Simulation summary

When SbS2 (space group C2/m) ((001) plane strained biaxially by +1.5%) is calculated with rev-vdW-DF2, the cell volume per atom is 23.8 Å^3/atom. When YNi4B (space group P6/mmm) is calculated with DFT-PBEsol, the cell volume per atom is 12.0 Å^3/atom. We ran MACE-MPA-0 (machine-learned potential) on Sc10MnRu (space group P-1) and found that its cell volume per atom is 22.3 Å^3/atom. When NaLiZnSe2 (space group P3m1) is calculated with SevenNet-0+D3(BJ) (machine-learned potential), the cell volume per atom is 20.2 Å^3/atom. We ran DFT-r2SCAN on triclinic CuWO4 (space group P-1) (at 3 GPa) and found that its cell volume per atom is 10.8 Å^3/atom. In the lab, CuWO4 (P-1) at ambient pressure shows a volume of 11.02 Å³/atom (diffraction). We ran DFT-PBEsol on RuIrCo (space group P3m1) (at 8 GPa) and found that its cell volume per atom is 12.4 Å^3/atom. When SrCaO2 (space group P-3m1) (ordering with P-3m1 symmetry, 12% of pairs unlike) is calculated with DFT-PBEsol, the cell volume per atom is 15.0 Å^3/atom. We ran DFT-PBEsol on MoNiCuAl (space group P4mm) (+2% biaxial strain in the (100) plane) and found that its cell volume per atom is 12.9 Å^3/atom. We ran DFT-r2SCAN on Rb2CdGeTe4 (space group I-42m) and found that its cell volume per atom is 36.3 Å^3/atom. When CrMn2Pd (space group Fm-3m) is calculated with PET-OMat-S (machine-learned potential), the cell volume per atom is 14.3 Å^3/atom. When NiAg2Cu4 (space group R3m) is calculated with EAM (force field), the cell volume per atom is 13.6 Å^3/atom. When CuSe2Br6 (space group P-1) (at 1 GPa) is calculated with r²SCAN+D3(BJ), the cell volume per atom is 27.6 Å^3/atom. When Sn2Ge3O8 (space group C2/m) is calculated with MACE-MPA-0 (machine-learned potential), the cell volume per atom is 15.2 Å^3/atom. We ran r²SCAN+SOC on Ba4Mg3Cu (space group P4/mmm) and found that its cell volume per atom is 38.7 Å^3/atom. We ran PET-OMat-S (machine-learned potential) on LiScZrCoCu2Al3 (space group Pm) and found that its cell volume per atom is 15.9 Å^3/atom. We ran DFT-PBEsol on Cu2SiTe3 (space group Imm2) (2 GPa) and found that its cell volume per atom is 24.6 Å^3/atom.